## TiSiO4 (space group Imm2), at 7.5 GPa
PBE results
average volume per atom: 17 A^3/atom

## Rb2La2Sb2O (space group Imm2, #44)
MACE-MPA-0 (machine-learned potential) results
remark: without LO-TO splitting
highest optical phonon frequency at Γ: 386 1/cm

## K2MgFeF6 (space group C2/m, #12)
RPBE results
remark: doubtful: it includes the strain energy of another functional's geometry
heat of formation: -2.7 eV atom⁻¹

## FeSeS (space group Pmn2_1, #31), +2.4% biaxial strain in (100), no Poisson relaxation
GW (G0W0 from PBEsol) results
calculated band gap: 0.6 eV

## InAlO3 (space group R-3c, #167)
PBE results
remark: without LO-TO splitting
highest optical phonon frequency at Γ: 678 1/cm

## CuAuNiGa (space group F-43m, #216)
SCAN results
DOS near EF (about ±0.2 eV): 0.446 states/eV per atom
⟨vF⟩: 7.825 10⁵ m/s

## YPdCd (space group F-43m)
r2SCAN results
remark: without LO-TO splitting
highest optical phonon frequency at Γ: 147 1/cm

## Mg3Y2As4 (space group P-43m), +0.75% biaxial strain in the (001) plane
PBE results
ρ: 3.431 g/cm³
nearest-neighbor distance averaged over all atoms: 2.755 angstrom
shortest Y–X distance (X in the first shell): 2.729 angstrom
maximum distance from Y to its first-shell neighbors: 2.843 angstrom
(001) out-of-plane strain: -0.652 %

## TaMoN2Br2 (space group P-6m2, #187)
PBE+D3(BJ) results
DOS near EF (about ±0.2 eV): 0.785 states/eV per atom

## ordered Sr0.5Ca0.5Co2O4 (space group Imm2, #44)
PBE+U results
magnetization M: 0.0 μ_B/atom

## ordered Zr0.5Ti0.5Si (space group P2_1/m, #11), +1% biaxial strain in (010), no Poisson relaxation
PBE results
DOS near EF (about ±0.2 eV): 0.327 states/eV per atom
strain-induced change in total energy: 3.198 meV atom⁻¹
mean in-plane normal stress in the tension-positive convention: 3.171 GPa

## ordered NiGe0.5Si0.5 (space group P2_1, #4)
MACE-MPA-0 (machine-learned potential) results
G_Hill: 44.59 GPa
E_VRH: 122.2 GPa
ν (Hill average): 0.370
longitudinal wave velocity of the polycrystalline aggregate: 5.372 km/s
speed of sound (shear waves, polycrystal): 2.441 km/s
Debye temperature (elastic): 356.9 K

## ordered WS0.75Se1.25 (space group P3m1, #156), P3m1-type order, 30% pairs of dissimilar atoms
LDA results
calculated minimum direct energy gap: 1.268 eV

## MgGeZnO3 (space group P3m1, #156)
PBEsol results
hole conductivity effective mass (directional harmonic mean): 2.912 m_0

## PbSi2CGe2 (space group P3m1, #156)
LDA results
DOS near EF (about ±0.2 eV): 0.261 states/eV per atom

## wurtzite magnesium selenide (space group P6_3mc, #186)
PBE results
average volume per atom: 28 A^3/atom

## Sn2CGe (space group R3m, #160), +0.75% equibiaxial strain in (0001)
PBE results
remark: doubtful
⟨vF⟩: 4.385 10⁵ m/s

## cesium oxide (space group R-3m, #166), -1% equibiaxial strain in (0001)
PBE results
lowest Γ-point phonon frequency excluding acoustic modes (imaginary reported as negative): 47.08 1/cm

## ordered Cd0.5Zn0.5Te (space group P-4m2, #115), -1.5% axial strain along [100] at fixed cross-section
PBEsol results
lowest Γ-point phonon frequency excluding acoustic modes (imaginary reported as negative): 39.81 1/cm

## rock-salt ScN (space group Fm-3m)
LDA results
bulk modulus B0: 231 GPa
measured: bulk modulus 221 GPa (powder, synchrotron XRD in a diamond anvil cell to 53.9 GPa)

## CsTlCl2 (space group P-3m1, #164)
PBEsol results
calculated band gap: 3.3 eV

## matlockite (PbFCl) (space group P4/nmm), -2.25% biaxial strain in the (001) plane
CHGNet 0.3.0 (machine-learned potential) results
remark: without LO-TO splitting
highest optical phonon frequency at Γ: 342 1/cm

## MgZn2O3 (space group Cc, #9), uniaxially strained by -4.5% along [001]
optB88-vdW results
calculated minimum direct energy gap: 1.754 eV
measured: MgZn2O3 (alloy, P63mc): band gap 3.99 eV (film, optical transmission)

## Ti4CN3 (space group R-3m), +1.5% biaxial strain in the (0001) plane, other dimensions held
PBEsol results
calculated band gap: 0.0 eV